First-principles data

At the HSE06 level, the Sc-Ir-Ni compound Sc2IrNi (Fm-3m) shows a V/N of 16.2 Å³ per atom. At the PBEsol level, Sc3Hf (P21/m) shows a V/N of 22.9 Å³ per atom. At the r2SCAN level, the Hf-Zr-Pt compound HfZr2Pt3 (Immm) shows a V/N of 18.9 Å³ per atom. According to r2SCAN, Ru2BiSb (ruthenium bismuth antimonide) (P21/c) (m/n superlattice, m = 2, n = 2) has a V/N of 19.4 Å³ per atom. At the PBEsol+D3(BJ) level, SnSb (tin antimonide) (Pmma) (m/n superlattice, m = 1, n = 1) shows a V/N of 26.2 Å³ per atom. When SnSb (Fm-3m) is measured, the volume is 28.79 Å³/atom (diffraction). At the SevenNet-l3i5 (machine-learned potential) level, the V-Ru-Pt compound V2RuPt (Pmmm) (m/n superlattice, m = 3, n = 3) shows a V/N of 14.0 Å³ per atom. At the r2SCAN level, In4PN2Sb (I-4) shows a V/N of 21.8 Å³ per atom. At the WC level, RbAlBiH (rubidium aluminum bismuth hydride) (R3m) shows a V/N of 28.4 Å³ per atom.